Simulation summary

HSE06@PBE predicts that SrCdF4 (space group R-3m, no. 166) has a calculated electronic band gap of 6.25 eV.
HSE03 predicts that vysotskite (PdS) has a calculated electronic band gap of 0.66 eV. As measured, PdS (P42/m) has a band gap of 1.6 eV (approximate, n-type).
optB88-vdW gives CsAlH4 (space group I-4m2) a calculated electronic band gap of 4.56 eV.
r2SCAN+rVV10 predicts that NbMoS4 (space group P-3m1, no. 164) (-1.6% (0001) biaxial strain) has a calculated electronic band gap of 0.00 eV.
B3LYP predicts that Mg2ZnO3 (space group P-3m1, no. 164) has a calculated electronic band gap of 5.38 eV.
hybrid DFT (HSE06) predicts that YInO3 (space group R3c) has a calculated electronic band gap of 4.24 eV. In experiments on YInO3 (P63cm), the band gap is 3.8 eV (powder, diffuse reflectance edge).
hybrid DFT (HSE06) predicts that SrCeO3 (space group P3m1) (-1.5% biaxial strain in the (0001) plane) has a calculated electronic band gap of 3.57 eV.
GW (G0W0@PBE) predicts that SiSn (space group F-43m) has a calculated electronic band gap of 0.84 eV.
GFN1-xTB (tight binding) predicts that WSSe (space group P3m1, no. 156) has a calculated electronic band gap of 1.28 eV. Measurements on WSSe (P3m1) find an optical gap of 1.89 eV (film, 1 layer, 4 K, reflectance contrast and photoluminescence).
DFT (PBEsol) predicts that Hf4TiN5 (space group C2/m, no. 12) (+4.5% [010]/[001] shear strain) has a calculated electronic band gap of 0.00 eV.
DFT (PBEsol) predicts that antiperovskite Co3InN (ferromagnetic (111) planes stacked antiferromagnetically) has a calculated electronic band gap of 0.00 eV.
TPSS gives quartz (SiO2) (space group P3_221, no. 154) a calculated electronic band gap of 6.13 eV. Experiment gives it a band gap of 9.0 eV (quartz, approximate).
rev-vdW-DF2 predicts that Mn2CoNiGe2 (space group P-6m2, no. 187) (-0.5% (0001) biaxial strain) has a calculated electronic band gap of 0.00 eV.
PBE0@PBE predicts that NaLaZr2O6 (space group Amm2, no. 38) has a calculated electronic band gap of 6.10 eV.
DFT (LDA) predicts that antifluorite Ag2Te (space group Fm-3m, no. 225) has a calculated electronic band gap of 0.00 eV. In the lab, Ag2Te (P21/c) shows a band gap of 0.06 eV.
PBE+U gives Ba2FeTaO6 (space group Fm-3m, no. 225) a calculated electronic band gap of 1.44 eV.